| crystal | space group | system | functional | volume [Å³/atom] | experiment |
|---|---|---|---|---|---|
| monoclinic NiPtCo2Si4 | Pm, #6 | -1% biaxial strain parallel to (001) | PET-OMat-S (machine-learned potential) | 13 | - |
| WNb3S7Se | P3m1 | - | PBE+D3(BJ) | 19 | - |
| Ga2NP | P-4m2 | - | PBE | 16 | - |
| orthorhombic ZnMg5S6 | Cmmm, #65 | - | PBEsol+D3 | 17 | - |
| orthorhombic Fe7BaO9 | Pmm2, #25 | - | PBE+U | 12 | - |
| hexagonal BaS | P6_3/mmc, #194 | ε_[1-100] = +2.4%, uniaxial | PBE+D3 | 33 | unstrained BaS (Fm-3m): volume 32.58 Å³/atom (diffraction) |
| TiO2-II | Pbcn | - | LDA | 10 | TiO2 (P42/mnm): volume 10.39 Å³/atom (diffraction) |
| orthorhombic PbTiBa2O6 | Amm2, #38 | - | SevenNet-l3i5 (machine-learned potential) | 15 | - |
| NaI | Fm-3m | +0.5% biaxial strain in the (111) plane | AM05 | 34 | unstrained NaI (Fm-3m): volume 33.90 Å³/atom (diffraction) |
| LaPd2P2 | I4/mmm | - | rVV10 | 18 | - |
| tetragonal Fe | I4/mmm, #139 | +0.8% biaxial strain parallel to (001) | r²SCAN | 12 | unstrained Fe (Im-3m): volume 11.77 Å³/atom (300 K, diffraction) |
| rock-salt YAs | Fm-3m, #225 | - | CHGNet 0.3.0 (machine-learned potential) | 25 | volume 24.21 Å³/atom (diffraction) |